Simulation summary

compound & symmetry & system & experiment & method & remark & V/N [Å³ per atom] \\
\hline
SnP3 (tin triphosphide) & R-3m, rhombohedral & uniaxial [0001] strain of +4.5% & unstrained SnP3 (R-3m): volume = 20.65 Å³/atom (diffraction) & r²SCAN & - & 22 \\
Au3In2Ag & C2/m & at 2 GPa & - & rev-vdW-DF2 & - & 19 \\
GeS & P-6m2 & - & GeS (Pnma): volume = 20.48 Å³/atom (diffraction) & GGA-PBEsol & - & 19 \\
rock salt lithium chloride & Fm-3m, cubic & - & volume = 17.00 Å³/atom (diffraction) & PET-OMAD-S (machine-learned potential) & - & 16 \\
ordered Ba0.5Ca0.5TiO3 & I-42m, tetragonal & (100)-plane biaxial strain: +2.4% & - & rigid-ion Morse (force field) & doubtful & 13 \\
SiC & P3m1 & - & SiC (27-layer polytype, R3m): volume = 10.34 Å³/atom (diffraction) & GGA-PBE & - & 11 \\
cubic perovskite calcium titanate & - & at p = 4 GPa & CaTiO3 (Pnma) at ambient pressure: volume = 11.18 Å³/atom (diffraction) & GGA-PBEsol & - & 11 \\
SrCaDySbO6 & F-43m, cubic & - & - & GGA-PBE & - & 15 \\